Simulation summary

r²SCAN run on Cs2NaGdCl6 (space group Fm-3m) finished: ΔH_f = -2.46 eV per atom [experiment: formation enthalpy -2380 kJ/mol, or -2.467 eV/atom (ideal cryolite (elpasolite), cubic, single crystal, 298 K, solution calorimetry with thermochemical cycle)]
GGA-PBE run on Sm2Ni3Zn (space group R-3m) finished: atomic volume = 16.9 Å³ per atom